Calculated properties

Calculations on C10H18Br2N4S2Sn (space group No. 2) with SCAN0 yield a calculated direct band gap of 5.471 eV.

With HSE06, we obtain for Nb6 Ta1 Zr1 (space group No. 38) a calculated electronic band gap of 0.00 eV.

Calculations on 1T-SiTe2 (+3% uniaxial strain along [11-20], other dimensions held) with r2SCAN+D3(BJ) yield a mean density of states in a window of roughly ±0.2 eV centred on E_F of 0.410 states/eV per atom, a Fermi-surface average of v_F of 4.555 10⁵ m/s, an energy difference ΔE with respect to the unstrained lattice of 6.193 meV per atom and an axial stress under uniaxial loading (tensile positive) of 2.377 GPa.

With r2SCAN, we obtain for Se1 Si1 Y2 (space group No. 166) a mean density of states in a window of roughly ±0.2 eV centred on E_F of 0.170 states/eV per atom and a Fermi-surface average of v_F of 5.089 10⁵ m/s.

With HSE06, we obtain for Co1 Ru1 Sc4 (space group No. 97) (at 4 GPa) a c33 of 214.4 GPa, a c44 of 4.15 GPa, a ν_H of 0.410, a longitudinal sound velocity v_l (polycrystalline) of 5.255 km/s, a transverse wave speed c_T in a polycrystalline solid of 2.053 km/s and an elastic Debye temperature θ_D of 262.0 K.

Calculations on O8 V2 W1 (space group No. 1) (P1 order with 75% unlike pairs) with HSE06 (remark: doubtful: it includes the strain energy of another functional's geometry) yield an energy per atom referenced to the Cm-ordered phase with 20% unlike pairs of 4.417 meV per atom.

With HSE06+D3, we obtain for Ga2 Mg2 S5 (space group No. 164) (+2% biaxial strain in the (0001) plane, other dimensions held) a calculated direct band gap of 2.202 eV, an energy difference ΔE with respect to the unstrained lattice of 7.303 meV per atom and an average in-plane stress (tensile positive) of 2.925 GPa.

With LDA, we obtain for Ba6 Mg1 O2 Pb1 (space group No. 225) (+2% biaxial strain in the (001) plane) a volume per atom of 31.8 Å^3/atom.

Calculations on Nb1 Pt3 (space group No. 221) (+1.5% uniaxial strain along [001]) with r2SCAN yield a crystal density of 17.88 g cm⁻³, a mean nearest-neighbour (NN) spacing of 2.794 Å, a distance from niobium to the closest atom in its first coordination shell of 2.794 Å, a longest center-to-vertex distance in the Nb coordination polyhedron of 2.823 Å and an average lateral strain of -0.549 %.

With r2SCAN, we obtain for Cu3Ag2Zn (space group Cmmm) a crystal density of 9.436 g cm⁻³, a mean nearest-neighbour (NN) spacing of 2.616 Å, a length of lattice vector a of 3.902 Å, a lattice parameter b of 11.61 Å, a cell parameter along the c axis of 7.330 Å and a mean Cu-site bond distance (CN = 12) of 2.697 Å.

Calculations on ordered Ga0.5Al0.5As (space group No. 26) with PBEsol yield a formation energy from the elements of -0.38 eV atom⁻¹.

With MACE-MPA-0 (machine-learned potential), we obtain for C4 Ga4 Si1 (space group No. 186) (+0.75% biaxial strain in the (0001) plane) a volume per atom of 12.1 Å^3/atom.

With r2SCAN-L, we obtain for O1 Ti6 (space group No. 163) (+2% biaxial strain in the (0001) plane, other dimensions held) a mean density of states in a window of roughly ±0.4 eV centred on E_F of 0.875 states/eV per atom.

With r2SCAN, we obtain for Cr1 Mn5 Ti6 (space group No. 65) (remark: doubtful) a mean density of states in a window of roughly ±0.4 eV centred on E_F of 0.924 states/eV per atom, a spin polarization near the Fermi level of -66.87 %, a G_VRH of 57.48 GPa, a VRH Young's modulus of 139.0 GPa, a largest atomic spin magnetic moment of 2.712 μ_B and a ν_H of 0.209.

Calculations on As2 Cs1 H1 Mo1 O9 (space group No. 14) with r2SCAN yield a formation energy from the elements of -1.64 eV atom⁻¹.

Calculations on B1 Cl5 Ge1 H3 N1 Si1 (space group No. 11) (at 1 GPa) with rVV10 yield a volume per atom of 18.2 Å^3/atom.

Calculations on Cu4 Ge1 Sn1 Te6 (space group No. 8) (+0.5% uniaxial strain along [010]) with r2SCAN yield a volume per atom of 27.8 Å^3/atom.

Calculations on O5 Ta2 (space group No. 59) with PBEsol yield a length of lattice vector a of 3.845 Å, a lattice parameter b of 13.02 Å, a cell parameter along the c axis of 3.866 Å, a crystal density of 7.584 g cm⁻³, a mean nearest-neighbour (NN) spacing of 1.932 Å and a distance from tantalum to the closest atom in its first coordination shell of 1.903 Å. In the lab, O5 Ta2 (phase not stated) shows a density of 8.2 g/cm³ (given as specific gravity).

With LAK, we obtain for Ta2 W3 (space group No. 166) (-4.5% uniaxial strain along [0001]) a mean density of states in a window of roughly ±0.2 eV centred on E_F of 0.507 states/eV per atom.

Calculations on Al4 In1 N2 Sb3 (space group No. 160) with SevenNet-0 (machine-learned potential) (remark: doubtful: it relaxed to a cell whose proportions differ from the given one's by over 8%; without LO-TO splitting) yield a highest optical phonon frequency at Γ of 637 cm^-1.

With r2SCAN, we obtain for Heusler Co2MnGa (-2.4% uniaxial strain along [110]) a net magnetization of 1.07 Bohr magnetons per atom. As measured, unstrained Co2MnGa (Fm-3m) has a saturation moment per atom of 1.02 μB.

With PET-OMat-S (machine-learned potential), we obtain for Ni3Cu4 (space group R3m) a bulk modulus of 169 GPa.

With PBEsol, we obtain for VW3Se5Te3 (space group P3m1) a net magnetization of 0.08 Bohr magnetons per atom.

Calculations on C5 Si4 Ti1 (space group No. 160) with MACE-MPA-0 (machine-learned potential) yield a formation energy from the elements of -0.20 eV atom⁻¹.

With rev-vdW-DF2, we obtain for Pt1 S8 Zr3 (space group No. 164) a formation energy from the elements of -1.40 eV atom⁻¹.

With GFN1-xTB (tight binding), we obtain for 4H-Ge (space group P63/mmc) a volume per atom of 24.3 Å^3/atom. In the lab, Ge (Fd-3m) shows a volume of 22.63 Å³/atom (diffraction).

With PBEsol, we obtain for P2 Pb3 Se6 (space group No. 147) (-2% uniaxial strain along [1-100]) a conduction-band effective mass of 0.37 m0.

Calculations on L12 NbRu3 (+2.4% uniaxial strain along [110]) with r2SCAN (remark: doubtful) yield an energy difference ΔE with respect to the unstrained lattice of 7.610 meV per atom.

With MACE-MPA-0 (machine-learned potential), we obtain for Zr2InB (space group R-3m) a lowest zone-centre optic mode frequency (negative when imaginary) of 67.22 cm^-1.

Calculations on Pt7In (space group Fm-3m) with PBEsol yield a volume per atom of 15.5 Å^3/atom.

With Stillinger-Weber (force field), we obtain for Hg1 Se1 Te1 Zn1 (space group No. 9) a G_VRH of 21.45 GPa, a VRH Young's modulus of 57.05 GPa, a ν_H of 0.330, a longitudinal sound velocity v_l (polycrystalline) of 3.476 km/s, a transverse wave speed c_T in a polycrystalline solid of 1.751 km/s and an elastic Debye temperature θ_D of 192.4 K.

With PET-OMat-S (machine-learned potential), we obtain for Co7 Pt1 (space group No. 225) (+3% biaxial strain in the (001) plane, other dimensions held) an energy difference ΔE with respect to the unstrained lattice of 25.43 meV per atom and an average in-plane stress (tensile positive) of 11.16 GPa.